Task: estimate the r2SCAN+U result for iron trifluoride (space group P2_1).
Answer: computed E_gap 3.69 eV

Q: What does r²SCAN give for Ni3PdTe4 (space group P-3m1)?
A: The computed E_gap is 0.00 eV.

Q: What does HSE give for silver(I) selenide (space group Cmcm)?
A: The computed E_gap is 0.00 eV.
Experimentally, Ag2Se (P212121) has a band gap of 0.2 eV (polycrystal).

Q: What does r²SCAN give for C2ReU2 (space group I4/mmm)?
A: The computed E_gap is 0.00 eV.

Task: estimate the r²SCAN result for pyrite-type gold diantimonide.
Answer: computed E_gap 0.00 eV
As measured, AuSb2 (Pa-3) has a band gap of 0 eV (a metal, no gap).

Task: estimate the r2SCAN+rVV10 result for BiIrS3 (space group R-3).
Answer: computed E_gap 0.49 eV

Q: What does vdW-DF3-opt2 give for Cl7CsEr2 (space group C2) (remark: 4f levels left out)?
A: The computed E_gap is 4.42 eV.

Task: estimate the r²SCAN result for CuF4Fe (space group I4/mcm).
Answer: computed E_gap 0.00 eV

Q: What does HSE give for BeCu2S2 (space group Ibam)?
A: The computed E_gap is 1.54 eV.

Q: What does r²SCAN give for orthorhombic perovskite strontium zirconium oxide (space group Pnma)?
A: The computed E_gap is 4.29 eV.

Q: What does r²SCAN give for B2LaLuO6 (space group R-3)?
A: The computed E_gap is 5.14 eV.

Q: What does HSE give for thallous fluoride (space group P6_3/m)?
A: The computed E_gap is 3.81 eV.